tetragonal PbSnO<sub>3</sub> (lead metastannate) in I4/m, (001)-plane biaxial strain: -2% / SevenNet-l3i5 (machine-learned potential) / mean atomic volume 17.5 A^3/atom [observed: unstrained PbSnO3 (Fd-3m): volume = 15.39 Å³/atom (diffraction)]
rhombohedral K<sub>3</sub>Li<sub>3</sub>PAs in R3m, (0001)-plane biaxial strain: +1.6% / PBEsol / mean atomic volume 27.4 A^3/atom
hexagonal gallium mononitride, uniaxial strain ε = +2% along [0001] / PBEsol / mean atomic volume 11.5 A^3/atom [observed: unstrained GaN (P63mc): volume = 11.52 Å³/atom (diffraction)]
MnPTe3 in C2/m / rev-vdW-DF2 / mean atomic volume 26.8 A^3/atom